Formula; Space group; experiment; Functional; Cell volume per atom [Å^3/atom]
CdZnO2; P-4m2; -; DFT (LDA); 13.4
SrO2; Cmcm; SrO2 (I4/mmm): volume = 13.76 Å³/atom (diffraction); DFT-PBEsol; 17.1